DFT results

hexagonal MnAs (P63/mmc, hexagonal) by r2SCAN meta-GGA (remark: doubtful) → volume 17.4 Å³ per atom [expt.: MnAs (Pnma): volume 16.73 Å³/atom (diffraction)]
rhombohedral ordered Ge0.2Si0.8 (R3m, rhombohedral), +0.75% biaxial strain in the (0001) plane by Tersoff (force field) → volume 20.7 Å³ per atom
orthorhombic ordered In0.5Ga0.5P0.5As0.5 (I212121, orthorhombic), -1% uniaxial strain along [010] by SevenNet-0 (machine-learned potential) → volume 24.8 Å³ per atom
rock-salt ZrN (Fm-3m, cubic) by DFT-LDA → volume 11.6 Å³ per atom [expt.: volume 11.99 Å³/atom (diffraction)]
trigonal ordered ZnS0.5Se0.25Te0.25 (P3m1, trigonal) by Stillinger-Weber (force field) → volume 23.0 Å³ per atom
cotunnite (PbCl2) by GGA-PBEsol → volume 25.5 Å³ per atom [expt.: volume 25.91 Å³/atom (diffraction)]
cubic SrTiO3 (Pm-3m, cubic), at 20 GPa by GGA-PBE → volume 11.1 Å³ per atom [expt.: SrTiO3 (Pm-3m) at ambient pressure: volume 11.91 Å³/atom (diffraction)]
trigonal Pt2HgTe3 (P-3m1, trigonal) by MACE-MPA-0 (machine-learned potential) → volume 26.2 Å³ per atom